Simulation summary

* Tl8Al (#12): hybrid DFT (HSE06) volume 29.0 A^3/atom
* In2AlGa2P4As (Cm): hybrid DFT (HSE06) volume 22.8 A^3/atom
* TlHgInBr6 (#149): DFT-LDA volume 31.6 A^3/atom
* SrInP (#129): DFT (r2SCAN) volume 29.1 A^3/atom
* MgRuO4 (#13): AM05 volume 10.8 A^3/atom
* MoNi3 (#194): SevenNet-l3i5 (machine-learned potential) volume 11.9 A^3/atom [lab value: MoNi3 (Pmmn): volume = 11.90 Å³/atom (diffraction)]
* RbInP (#12): DFT (PBEsol) volume 28.1 A^3/atom
* Ti2RuAu (#123): r2SCAN+SOC volume 15.7 A^3/atom
* Ba3GeO (I4/mcm): MACE-MPA-0 (machine-learned potential) volume 31.7 A^3/atom
* Ag2AuNTe4 (#113): r2SCAN+SOC volume 26.9 A^3/atom
* Rb2CdCl2Br2 (#139): DFT (r2SCAN) volume 33.4 A^3/atom
* Cu3SbTe4 (#121): DFT (r2SCAN) volume 27.9 A^3/atom
* CuSnBiTe3 (P21/m): PET-MAD-S 1.6 (machine-learned potential) volume 31.7 A^3/atom
* CaInAs (#129): DFT (PBEsol) volume 26.2 A^3/atom
* ordered Mg0.75Cd1.25Si (#215): DFT (PBEsol) volume 21.1 A^3/atom
* Cs2BeO2 (#12): DFT (PBEsol) volume 22.2 A^3/atom
* MoWGe2Si2 (Amm2): DFT (r2SCAN) volume 14.2 A^3/atom
* ZrNbSi2Bi2 (#99): DFT (r2SCAN) volume 20.6 A^3/atom
* BaCdPCl (#160): rev-vdW-DF2 volume 29.3 A^3/atom
* Ga4SbAs3 (Cm): DFT (PBEsol) volume 24.1 A^3/atom
* ordered PbSnSe1.5Te0.5 (#38): r2SCAN+rVV10 volume 28.6 A^3/atom
* HfAuAl (#189): MACE-MPA-0 (machine-learned potential) volume 18.3 A^3/atom
* wurtzite AlAs (#186): DFT (PBEsol) volume 22.9 A^3/atom [lab value: AlAs (F-43m): volume = 22.67 Å³/atom (diffraction)]
* rock-salt SrS: DFT (r2SCAN) volume 27.6 A^3/atom [lab value: volume = 27.26 Å³/atom (diffraction)]